Simulation summary

LaGa2 (P6/mmm), ε_biax = +1% in the (0001) plane; revPBE+D3(BJ); mean atomic volume: 23.4 A^3/atom; vs experimental value: unstrained LaGa2 (P6/mmm): volume 23.72 Å³/atom (293 K, diffraction)
HfZrS3Se (P3m1); MACE-MPA-0+D3(BJ) (machine-learned potential); lowest optical-branch frequency at the BZ center (negative for an imaginary mode): 23.26 cm⁻¹